DFT results

At the r2SCAN+D3(BJ)-ATM level, SiH<sub>2</sub>Br<sub>2</sub> [C2/c, monoclinic] shows a computed smallest direct gap of 5.383 eV.
According to PET-OMAD-S (machine-learned potential), HgBe<sub>4</sub>S<sub>2</sub>Te<sub>3</sub> [R3m, rhombohedral] has an elastic constant C44 of 26.89 GPa, a Poisson's ratio (Hill average) of 0.298, a longitudinal speed of sound in a polycrystal of 4.278 km/s, a transverse speed of sound in a polycrystal of 2.296 km/s and an elastic Debye temperature of 278.3 K.
At the PET-OMat-S (machine-learned potential) level, K3SbO4 [P-43n] shows a volume of 21 Å³/atom.
According to PET-OMat-S+D3(BJ) (machine-learned potential), ordered In<sub>0.2</sub>Ga<sub>0.2</sub>Al<sub>0.6</sub>Sb [Cm, monoclinic] (under biaxial strain of +0.8% in the (001) plane) has an energy relative to the unstrained cell of 0.891 meV/atom and a mean in-plane stress, positive in tension of 0.589 GPa.
At the PBEsol+SOC level, Ti2Nb3Co5 [P4/mmm] (on the lattice of Ti2Nb3Ru5) shows a net magnetic moment of 0.7 μB/atom.
At the M06 level, Ga<sub>2</sub>SeTe<sub>2</sub> [Imm2, orthorhombic] (+2.25% uniaxial strain parallel to [100]) shows a computed smallest direct gap of 2.433 eV. In experiments on unstrained Ga2SeTe2 (defect zincblende, vacancies without long-range order, F-43m), the band gap is 1.27 eV (optical transmission and reflectance).
At the mBJ level, ordered CdGe<sub>0.5</sub>Si<sub>0.5</sub>N<sub>2</sub> [I-42m, tetragonal] (+3% biaxial strain in (001), no Poisson relaxation) shows a hole mass (harmonic mean over directions) of 1.924 m_e.
According to PBEsol+DMFT, BaRuO3 [P63mc] (-3% biaxial strain in the (10-10) plane) has a largest lasting moment of a d shell in the paramagnet of 0.857 μB, a largest instantaneous moment of a d shell of 1.647 μB and a mass enhancement of the quasiparticles of 2.188.
According to r2SCAN, ordered Fr<sub>2</sub>PdSb<sub>0.25</sub>As<sub>0.75</sub> [Imm2, orthorhombic] has a density of states within about 0.4 eV of the Fermi level of 0.567 states/eV per atom.
According to HSE06, BaSr<sub>4</sub>Ca [Amm2, orthorhombic] has a volume of 57 Å³/atom.
At the r2SCAN level, NiZnC4N4 [P42/mcm] (at 6 GPa) shows a volume of 15 Å³/atom.
At the rVV10 level, CoGa2S4 [P-3m1] shows a density of 3.937 g/cm³, a mean distance to the nearest neighbour of 2.312 Å, a lattice constant a of 3.641 Å, a lattice constant c of 12.00 Å and a mean distance from the Co site to its 6 nearest neighbours of 2.375 Å.
At the HSE06 level, Co2Ag2CuRu [C2/m] shows a density of states within about 0.4 eV of the Fermi level of 0.342 states/eV per atom, a spin polarisation near the Fermi level of -28.22 % and a largest spin moment on one atom of 2.268 μB.
At the HSE06+D3(BJ) level, zirconium(IV) molybdate (ZrMo<sub>2</sub>O<sub>8</sub>) [P-3m1, trigonal] shows a computed band gap of 4.7 eV.
At the LDA level, wurtzite boron monophosphide [P6<sub>3</sub>mc, hexagonal] (applied [1-100]–[11-20] shear of +2.25%) shows a hole mass (harmonic mean over directions) of 0.372 m_e, an energy relative to the unstrained cell of 3.234 meV/atom and a shear stress of 4.060 GPa.
According to PBEsol, In2B3AsSb4 [R3m] has a density of states within about 0.2 eV of the Fermi level of 0.191 states/eV per atom.